Computed values

## octalithium plumbate (Li8PbO6) in R-3, No. 148
PBEsol results
conduction-band effective mass: 0.66 m_0

## aluminum tantalate (AlTaO4) in P-4m2, No. 115
r²SCAN results
computed direct band gap: 3.407 eV

## LuAlO3 in C2/m
MACE-MPA-0 (machine-learned potential) results
ΔH_f: -3.38 eV/atom

## LaCeO3 in P3m1, No. 156
CHGNet 0.3.0 (machine-learned potential) results
atomic volume: 16.0 Å³ per atom

## Ga2AlP3 in P3m1, No. 156
r²SCAN results
conduction-band effective mass: 0.36 m_0

## TaNbAsP in Pc, No. 7
PBE results
cell length a: 4.815 Å
b-axis lattice constant: 4.823 Å
cell length c: 6.265 Å
volumetric mass density: 9.389 g/cm³
average nearest-neighbour interatomic distance: 2.566 Å
interaxial angle β in the conventional cell: 112.6 deg

## Mg2GeSiO6 in R3, No. 146
PBE results
computed direct band gap: 4.775 eV

## β-NaFeO2-type zinc germanium nitride, +2% biaxial strain in the (001) plane
PBE results
cell length a: 5.621 Å
b-axis lattice constant: 6.626 Å
cell length c: 5.202 Å
volumetric mass density: 5.693 g/cm³
average nearest-neighbour interatomic distance: 1.939 Å
smallest first-neighbour distance of zinc: 2.073 Å
measured: ZnGeN2 (Pna21): a = 5.467, b = 6.446, c = 5.191 Å (powder XRD, on the paper's own axes)

## hafnium tetrafluoride (HfF4) in P2/c, No. 13
PBE+D3(BJ) results
remark: doubtful
interaxial angle β in the conventional cell: 115.1 deg

## WMo3S8 in Imm2, No. 44, +1.6% biaxial strain in the (010) plane
GFN1-xTB (tight binding) results
remark: doubtful: it relaxed to a cell whose proportions differ from the given one's by over 8%
conduction-band effective mass: 0.79 m_0

## Co2HfSi2 in I4/mmm, No. 139
PET-OMAD-S (machine-learned potential) results
remark: without LO-TO splitting
top zone-centre optical mode: 527 cm^-1

## SrZrPt4 in F-43m, No. 216, +1.5% biaxial strain in the (110) plane, other dimensions held
PBE results
density of electronic states g(E) within roughly 0.2 eV on either side of the Fermi level: 0.491 states/eV per atom

## Zr2CN in R-3m
PBE results
atomic volume: 12.6 Å³ per atom

## MgZn3S3Se in Pm, No. 6
PBE results
hole effective mass m_h* harmonically averaged over directions: 0.409 m_0

## La3YO6 in P3m1, No. 156, -3% uniaxial strain along [1-100], other dimensions held
PBE results
energy relative to the unstrained structure: 9.544 meV atom⁻¹
uniaxial stress σ (positive in tension): -6.436 GPa

## Cr2F3Cl3, free-standing 2D crystal
r²SCAN results
net spin moment: 0.75 μB/atom

## NaSr2O6Br in Fm-3m, No. 225
MACE-MPA-0 (machine-learned potential) results
Voigt–Reuss–Hill shear modulus: 50.65 GPa
Young's modulus E in the Hill approximation: 128.5 GPa
elastic stiffness constant C11: 179.4 GPa
elastic stiffness constant C12: 48.99 GPa
elastic stiffness constant C44: 42.75 GPa
polycrystalline Poisson's ratio ν (Hill average): 0.268

## HfSeTe, free-standing 2D crystal, +2.4% biaxial strain in its plane
r²SCAN results
computed direct band gap: 0.347 eV

## CdZn2O3 in Imm2, No. 44
PW91 results
remark: doubtful: it includes the strain energy of another functional's geometry
ΔH_f: -1.47 eV/atom

## GaAlO3 in Cm, No. 8, +1.5% uniaxial strain along [100]
PBE results
largest Al–ligand distance in the first coordination shell: 2.022 Å
mean lateral strain ε_lat: -0.432 %

## CLYC (Cs2LiYCl6) in P4/mmm, No. 123, P4/mmm order with 33% unlike pairs
r²SCAN results
energy relative to the ordered Fm-3m structure: 77.17 meV atom⁻¹

## CdZn3O4 in P-43m, No. 215
MACE-MPA-0+D3(BJ) (machine-learned potential) results
Voigt–Reuss–Hill shear modulus: 30.90 GPa
Young's modulus E in the Hill approximation: 85.52 GPa
elastic stiffness constant C11: 143.1 GPa
elastic stiffness constant C12: 112.4 GPa
elastic stiffness constant C44: 49.22 GPa

## ZrSiC2 in P63mc, No. 186, -3% biaxial strain in the (0001) plane, other dimensions held
PET-OMAD-S (machine-learned potential) results
energy relative to the unstrained structure: 28.03 meV atom⁻¹
direction-averaged in-plane stress σ_ip (positive for tension): -12.03 GPa

## GeSi3 in Pmm2
PBEsol results
cell length a: 3.891 Å
b-axis lattice constant: 11.67 Å
cell length c: 5.487 Å
volumetric mass density: 3.136 g/cm³
average nearest-neighbour interatomic distance: 2.367 Å
smallest first-neighbour distance of silicon: 2.351 Å

## PdAuAg2 in Pmm2
PET-MAD-S 1.6 (machine-learned potential) results
atomic volume: 16.8 Å³ per atom

## HfWO5 in Pm
PET-OMat-S (machine-learned potential) results
bulk modulus B_0: 120 GPa

## PbBi2Se4, sheet, +3% uniaxial strain in its plane, at right angles to a shortest lattice vector
HSE06@PBE results
electron affinity: 5.07 eV

## Zr3HfO8 in Pmm2, No. 25, +3% uniaxial strain along [001]
r²SCAN results
remark: doubtful
hole effective mass m_h* harmonically averaged over directions: 1.317 m_0

## NiInSn2 in P-6m2, No. 187
r²SCAN results
computed E_g: 0.00 eV

## HgZnSTe in P3m1, No. 156
revPBE results
elastic stiffness constant C44: 14.55 GPa
polycrystalline Poisson's ratio ν (Hill average): 0.331
polycrystalline longitudinal elastic wave velocity v_l: 3.334 km/s
aggregate shear-wave velocity V_S: 1.676 km/s
θ_D^el: 181.0 K

## AlGa5Se6, sheet, +0.75% biaxial strain in its plane
PBE results
lowest q = 0 optical phonon frequency ν_opt (minus sign if imaginary): 53.77 cm^-1

## PbMg2SeTe2 in Imm2, No. 44, -1% uniaxial strain along [010]
r²SCAN results
energy relative to the unstrained structure: 0.237 meV atom⁻¹
uniaxial stress σ (positive in tension): -0.221 GPa